DFT results

Experimentally, AuGa (Pnma) has a = 6.267, b = 3.421, c = 6.397 Å (diffraction, on the paper's own axes). Calculations on AuGa (space group Pnma) with r2SCAN yield a lattice constant a of 6.088 Å, a length of lattice vector b of 3.665 Å, a lattice parameter c of 6.361 Å, a density of 12.48 g/cm3, an average nearest-neighbor distance ⟨dNN⟩ of 2.601 Å and a closest atom–atom distance of 2.601 Å.

Calculations on Nd incorporated on the La sublattice (NdLa) in Ba2LaNbO6 (space group C2/m) (1/4 substitution) with PBEsol yield a lattice constant a of 10.41 Å, a length of lattice vector b of 6.027 Å, a lattice parameter c of 6.112 Å, a ⟨dNN⟩ (dopant site, 6-fold coordination) of 2.319 Å and a per-atom volume change ΔV/V0 of -0.796 %.